DFT results

| Formula | Symmetry | System | observed | Method | Remark | Result |
|---|---|---|---|---|---|---|
| Sr$_2$ZrVS$_6$ | P$\bar{3}$m1, No. 164 | - | - | GGA-PBE | - | net moment 0.06 μB per atom |
| Ti$_2$HfVSi$_8$ | C222, No. 21 | - | - | r²SCAN | - | volume 14.1 Å³ per atom |
| Cs2HfI6 | Fm-3m | - | - | GGA-PBEsol | without LO-TO splitting | top optical phonon 151 cm⁻¹ |
| HgZnGaBi2 | P2/m | - | - | r²SCAN | - | density of states within about 0.2 eV of the Fermi level 0.419 states/eV per atom |
| W$_2$VGe$_2$Si$_4$ | C2/m, No. 12 | - | - | WC | doubtful: it includes the strain energy of another functional's geometry | energy of formation -0.31 eV per atom |
| PbGe | P63mc | +1.5% biaxial strain in the (11-20) plane | - | LAK | - | density of states within about 0.2 eV of the Fermi level 0.136 states/eV per atom; energy relative to the unstrained cell 3.535 meV/atom; mean in-plane stress, positive in tension 1.090 GPa |
| Ru$_2$CTe | Pmn2$_1$, No. 31 | - | - | GGA-PBE | - | lattice constant a 3.044 Å; lattice constant b 7.476 Å; lattice constant c 5.499 Å; density 9.069 g/cm³; mean distance to the nearest neighbour 2.155 Å; shortest distance from Te to its first shell of neighbours 2.643 Å |
| TiN | - | - | volume 9.49 Å³/atom (diffraction) | DFT-LDA | - | volume 9.1 Å³ per atom |
| Pd$_2$Cu$_3$ | P4/mmm, No. 123 | applied [110]–[001] shear of +3.38% | - | EAM (force field) | - | energy relative to the unstrained cell 3.286 meV/atom; shear stress 2.316 GPa |
| Co$_5$PdNi | Cm, No. 8 | - | - | MACE-MPA-0 (machine-learned potential) | - | shear modulus (Hill average) 96.57 GPa; Young's modulus (Hill average) 248.3 GPa; Poisson's ratio (Hill average) 0.286; longitudinal speed of sound in a polycrystal 5.874 km/s; transverse speed of sound in a polycrystal 3.218 km/s; elastic Debye temperature 470.6 K |
| Bi$_2$Se$_3$ | - | 2D form | - | GGA-PBEsol | - | lattice constant a 4.107 Å; mean distance to the nearest neighbour 2.885 Å; height between the outermost atoms 6.986 Å |
| FeTi$_2$S$_4$ | C2/m, No. 12 | - | a = 12.943, b = 3.437, c = 5.953 Å (powder, on the paper's own axes), density 3.95 g/cm³ (heideite) | GGA-PBEsol | - | lattice constant a 12.23 Å; lattice constant b 3.319 Å; lattice constant c 5.672 Å; density 4.528 g/cm³; mean distance to the nearest neighbour 2.294 Å; β of the conventional cell 117.0 ° |
| Ga2TeSe | P-6m2 | at 1 GPa | GaTe0.5Se0.5 (alloy, monoclinic, C2/m): band gap 1.8 eV (nanostructure, photoluminescence) | PBEsol+D3 | - | computed smallest direct gap 0.158 eV |
| Ag3Ni | Pm-3m | - | - | GGA-PBE | - | Poisson's ratio (Hill average) 0.383; longitudinal speed of sound in a polycrystal 3.899 km/s; transverse speed of sound in a polycrystal 1.696 km/s; elastic Debye temperature 226.4 K |
| Cd2Zn2S3Se | P3m1 | - | - | WC | - | computed band gap 0.68 eV |
| CuCdC$_2$O$_6$ | R$\bar{3}$, No. 148 | - | - | MACE-MPA-0 (machine-learned potential) | - | energy of formation -1.33 eV per atom |